Calculated properties

Formula  Symmetry  Functional  Result  observed
beta-lithium metagallate  -  G0W0@r²SCAN  G0W0 onset of fast impact ionisation for electrons 13.4 eV; calculated G₀W₀ bandgap E$_{g}$ entering the impact ionisation rates 6.20 eV; G0W0 quasiparticle lifetime of electrons 15 eV above the conduction band minimum 4.92 fs  band gap = 5.6 eV (powder, optical band gap)
SrLu$_{2}$H$_{4}$O$_{2}$  No. 139  G0W0@r²SCAN  G0W0 onset of fast impact ionisation for electrons 8.4 eV; calculated G₀W₀ bandgap E$_{g}$ entering the impact ionisation rates 2.07 eV; G0W0 onset of fast hole-initiated impact ionisation 17.0 eV; G0W0 quasiparticle lifetime of electrons 15 eV above the conduction band minimum 0.81 fs  -
Ba$_{2}$SnO$_{2}$S$_{2}$  No. 139  G0W0@r²SCAN  G0W0 onset of fast impact ionisation for electrons 10.5 eV; calculated G₀W₀ bandgap E$_{g}$ entering the impact ionisation rates 2.34 eV; G0W0 onset of fast hole-initiated impact ionisation 5.5 eV; G0W0 quasiparticle lifetime of electrons 15 eV above the conduction band minimum 1.15 fs  -
Zn$_{2}$InOF$_{5}$  No. 4  G0W0@r²SCAN  G0W0 onset of fast impact ionisation for electrons 13.8 eV; G0W0 onset of fast hole-initiated impact ionisation 13.4 eV; G0W0 quasiparticle lifetime of electrons 15 eV above the conduction band minimum 6.89 fs; calculated G₀W₀ bandgap E$_{g}$ entering the impact ionisation rates 4.54 eV  -
InRhS$_{3}$  No. 161  G0W0@r²SCAN  G0W0 onset of fast impact ionisation for electrons 4.9 eV; calculated G₀W₀ bandgap E$_{g}$ entering the impact ionisation rates 0.84 eV; G0W0 onset of fast hole-initiated impact ionisation 2.3 eV; G0W0 quasiparticle lifetime of electrons 15 eV above the conduction band minimum 0.61 fs  -